Computed values

Compound, Symmetry, measured, Method, Volume [Å^3/atom]
rhombohedral Ra-Ba-Pd-Cd compound Ra2Ba2Pd11Cd2, R-3m, -, r²SCAN, 22.3
hexagonal neodymium vanadium oxide (NdVO4), P6222, NdVO4 (I41/amd): volume = 14.39 Å³/atom (diffraction), r²SCAN, 17.2
LaRh6InGe3, P-6m2, -, r²SCAN, 16.5
orthorhombic Tm3B2N4, Immm, -, r²SCAN, 11.3
CaRuSi, P4/nmm, -, r²SCAN, 20.0
La3InCl3, Pm-3m, -, r2SCAN+rVV10, 32.3
12R-FeBaO3, -, "FeBaO3 (R3m): volume = 13.08 Å³/atom (293 K, diffraction)", r2SCAN+U, 13.1
monoclinic Na5C2H3Cl5, P2/m, -, LDA, 15.8
tetragonal Ni-Pb-Sn compound Ni4PbSn, I4/mmm, -, r²SCAN, 15.7
rhombohedral Li-La-Ir compound LiLa2Ir3, R-3m, -, GGA-PBE, 19.0
GeO2, Pmmn, GeO2 (P42/mnm): volume = 9.22 Å³/atom (diffraction), HSE06+D3, 10.2
glaserite-type Na2BaMgP2O8, P-3m1, Na2BaMgP2O8 (P-3): volume = 12.17 Å³/atom (diffraction), r²SCAN, 12.2
orthorhombic Ba-Mg-Al compound Ba3MgAl8, Pmm2, -, r²SCAN, 25.9
rhombohedral Sr-La-Cu compound Sr2LaCu4, R-3m, -, GGA-PBE, 27.0
monoclinic AlNaGe3O8, Cm, -, r²SCAN, 10.2
monoclinic lanthanum cadmium selenide (La2CdSe4), P2/c, -, r2SCAN+rVV10, 31.5
rhombohedral lithium strontium molybdenum nitride (Li2SrMo2N4), R-3m, -, r²SCAN, 10.3
rhombohedral iridium boride (IrB2), R-3m, -, r2SCAN+rVV10, 9.3
cubic zirconium ruthenium antimonide (ZrRuSb), F-43m, -, r²SCAN, 21.0
cubic lutetium thorium phosphide (Lu3ThP4), Pm-3m, -, r²SCAN, 22.4
tetragonal erbium nickel phosphide (ErNi2P2), I4/mmm, -, r²SCAN, 13.7
LaRu3B2, P6/mmm, volume = 13.63 Å³/atom (diffraction), r²SCAN, 13.6
tetragonal copper aluminum telluride (CuAlTe2), I-42d, -, r2SCAN+rVV10, 27.1
monoclinic cadmium zinc chloride (CdZn4Cl10), C2/m, -, r2SCAN+rVV10, 23.7